DFT results

HSE run on monoclinic La3Cu2Sn4 [C2/m] finished: mean atomic volume = 26.6 Å3/atom
DFT-LDA run on rhombohedral Si7C5Ge2 [R3m], at a pressure of 1 GPa finished: mean atomic volume = 12.7 Å3/atom
r²SCAN run on Ag3Sn [P63/mmc], -1.6% biaxial strain in the (10-10) plane finished: mean atomic volume = 18.7 Å3/atom; vs measured: unstrained Ag3Sn (Pmmn): volume = 18.49 Å³/atom (diffraction)
DFT-LDA run on Pt2Al3 [P63/mmc], at 3 GPa finished: mean atomic volume = 16.3 Å3/atom
HSE run on cubic Li3Zn [Fm-3m] finished: mean atomic volume = 16.7 Å3/atom
r2SCAN+D3(BJ)-ATM run on triclinic C4H6Cl10Ge4 [P-1] finished: mean atomic volume = 19.6 Å3/atom
MACE-MPA-0 (machine-learned potential) run on NiSi2P3 [Cc] finished: mean atomic volume = 17.2 Å3/atom
DFT-LDA run on cubic Rb2LiGaF6 [Fm-3m] finished: mean atomic volume = 12.6 Å3/atom; vs measured: Rb2LiGaF6 (R-3m): volume = 14.17 Å³/atom (diffraction)
GGA-PBEsol run on trigonal BaRhO6I [P312] (remark: doubtful: two programs disagree under PBEsol) finished: mean atomic volume = 15.5 Å3/atom
r²SCAN run on cubic CuAl2O4 [Fd-3m], at a pressure of 3 GPa finished: mean atomic volume = 9.3 Å3/atom; vs measured: CuAl2O4 (Fd-3m) at ambient pressure: volume = 9.33 Å³/atom (diffraction)
GGA-PBEsol run on trigonal Hf2CoCu3Al2 [P3m1], uniaxially strained by +0.8% along [11-20] finished: mean atomic volume = 14.6 Å3/atom
HSE run on monoclinic HfTi2Pt4Sb4 [C2] finished: mean atomic volume = 21.5 Å3/atom
r2SCAN+rVV10 run on triclinic C4H12Sb10S8 [P-1], at a pressure of 2 GPa finished: mean atomic volume = 18.2 Å3/atom
r²SCAN run on hexagonal NiAuPd3In [P-6m2] finished: mean atomic volume = 15.7 Å3/atom
GGA-PBEsol run on rhombohedral MnAlSbS [R3m] (remark: not the ground state) finished: mean atomic volume = 24.7 Å3/atom
HSE06+D3 run on orthorhombic F [Fmmm], at a pressure of 4 GPa finished: mean atomic volume = 12.0 Å3/atom
GGA-PBEsol run on trigonal Ti2Ni4ZnAl [P-3m1] finished: mean atomic volume = 12.8 Å3/atom
GGA-PBEsol run on MgBeHg4S6 [Cm] finished: mean atomic volume = 22.6 Å3/atom
GGA-PBEsol run on rhombohedral TaMo2Ni [R-3m] finished: mean atomic volume = 15.0 Å3/atom
vdW-DF2 run on monoclinic PtAgO2 [P2/m] finished: mean atomic volume = 15.1 Å3/atom
r2SCAN+rVV10 run on cubic Zr3Mo5 [Im-3m] finished: mean atomic volume = 17.5 Å3/atom
r²SCAN run on monoclinic MnNi2 [P2_1/m], uniaxially strained by +3% along [100] (remark: doubtful) finished: mean atomic volume = 11.5 Å3/atom
r2SCAN+rVV10 run on monoclinic Mo2SSe3 [Pm] finished: mean atomic volume = 20.6 Å3/atom
MACE-MPA-0 (machine-learned potential) run on tetragonal HfNi4Zn2Ge [P4/mmm] (remark: doubtful: it relaxed to a cell whose proportions differ from the given one's by over 8%) finished: mean atomic volume = 13.1 Å3/atom